Computed values

- CuSc3As2Te2 (P-4m2): optB88-vdW hole conductivity effective mass (directional harmonic mean) 0.875 mₑ
- Ba2CaSbBr2Cl (P4/mmm): rev-vdW-DF2 (remark: without LO-TO splitting) highest-frequency Γ mode without LO–TO splitting 149 cm^-1
- Hf2S (P-3m1, no. 164): optPBE-vdW theoretical band gap 0.00 eV
- Ta5W2 (R-3m, no. 166): DFT-r2SCAN theoretical band gap 0.00 eV
- TiTa3V2N6 (R32, no. 155): optB86b-vdW density of electronic states g(E) within roughly 0.4 eV on either side of the Fermi level 0.361 states/eV per atom
- hexagonal-diamond Ge, shear strain of +1.5% between the [0001] and [11-20] directions: DFT-PBEsol ΔE vs. the undeformed cell 0.592 meV/atom, stress in shear 0.571 GPa
- SiC (Imm2, no. 44), biaxially strained by -1.5% in the (001) plane: GFN1-xTB (tight binding) ΔE vs. the undeformed cell 7.479 meV/atom, mean in-plane stress σ_∥ (positive = tensile) -6.619 GPa
- CClF3 (Cmc21), at 2 GPa: BLYP+D3(BJ) volume 13.7 A^3/atom
- Sr2YScAg2Se6 (Cm, no. 8): DFT-r2SCAN (remark: without LO-TO splitting) highest-frequency Γ mode without LO–TO splitting 238 cm^-1
- BaSrBiAsO6 (R3): TASK electron band mass 0.35 mₑ
- β-V2O5, -1.2% [100] uniaxial strain: r²SCAN+D3(BJ) volume 11.1 A^3/atom; vs lab value: unstrained V2O5 (Pmmn): volume 12.91 Å³/atom (diffraction)
- CsRb5Au2Br4 (C2/m), -1% biaxial strain in the (001) plane: DFT-r2SCAN min. optical phonon freq. at Γ (imag. as negative) 32.91 cm^-1, average high-frequency dielectric constant 2.796, static refractive index n(0) averaged over directions 1.672
- PdAl (R-3m, no. 166): vdW-DF2 density of electronic states g(E) within roughly 0.4 eV on either side of the Fermi level 0.342 states/eV per atom
- Sb3Ga2PAs4 (Imm2, no. 44): optPBE-vdW volume 28.7 A^3/atom
- LaLiAuAg (R3m, no. 160): DFT-r2SCAN volume 22.5 A^3/atom
- Rh2ZnAl (Fm-3m, no. 225): DFT-r2SCAN ρ_calc 9.371 g/cm3, average nearest-neighbour interatomic distance 2.579 Å, length of lattice vector a 5.957 Å, ⟨d_NN⟩ (Rh site, 8-fold coordination) 2.579 Å
- V2Rh (Fd-3m, no. 227): DFT (LDA) formation energy -0.21 eV per atom
- Al5As2Sb3 (I-4m2, no. 119), +2% biaxial strain in (001), no Poisson relaxation: r²SCANh theoretical minimum direct energy gap 1.521 eV
- Cd3Zn2SeTe4 (I-4m2, no. 119): DFT (LDA) θ_D^el 180.2 K
- SrCu3S3O (Pm, no. 6): PBEsol+DMFT max. long-lived d moment (PM state) 0.011 Bohr magnetons, maximum short-time (τ = 0) d-shell moment 0.360 Bohr magnetons, quasiparticle mass enhancement 1/Z 1.002
- Cd2C3 (C2/m, no. 12): DFT-PBEsol (remark: without LO-TO splitting) highest-frequency Γ mode without LO–TO splitting 1698 cm^-1
- RbInO2 (R-3m, no. 166), in the unit cell of KInO2: DFT-r2SCAN (remark: without LO-TO splitting) highest-frequency Γ mode without LO–TO splitting 516 cm^-1
- TeSe3O (P1, no. 1), biaxially strained by -2% in the (010) plane: DFT-HSE06 (remark: without LO-TO splitting) highest-frequency Γ mode without LO–TO splitting 731 cm^-1
- CsRbLi2Hg2S4 (Cmm2, no. 35): DFT-PBEsol θ_D^el 159.5 K
- LaNiSi (Fdd2): r²SCAN+rVV10 density of electronic states g(E) within roughly 0.4 eV on either side of the Fermi level 0.725 states/eV per atom
- TiMo3Si2C6 (P3m1), -0.75% uniaxial strain along [0001]: DFT-HSE06 density of electronic states g(E) within roughly 0.4 eV on either side of the Fermi level 0.304 states/eV per atom, ΔE vs. the undeformed cell 0.731 meV/atom, applied uniaxial stress (σ > 0 for tension) -2.703 GPa
- In5P3Sb2 (I-4m2, no. 119): DFT-r2SCAN theoretical band gap 0.22 eV
- MgY3N (Pm-3m), +3% biaxial strain in the (001) plane, other dimensions held: DFT-HSE06 (remark: without LO-TO splitting) highest-frequency Γ mode without LO–TO splitting 310 cm^-1
- cubic MnZrF6 (Fm-3m, no. 225): PBEsol+DMFT max. long-lived d moment (PM state) 4.916 Bohr magnetons, maximum short-time (τ = 0) d-shell moment 4.924 Bohr magnetons
- L12 Au3Li: SCAN density of electronic states g(E) within roughly 0.2 eV on either side of the Fermi level 0.299 states/eV per atom, average Fermi velocity 7.284 10⁵ m/s
- distorted 1T-NbTe2: r²SCAN+D3(BJ) density of electronic states g(E) within roughly 0.4 eV on either side of the Fermi level 0.391 states/eV per atom
- In5AlP4As2 (P3m1, no. 156), biaxially strained by +2.4% in the (0001) plane: DFT-HSE06 min. optical phonon freq. at Γ (imag. as negative) 34.58 cm^-1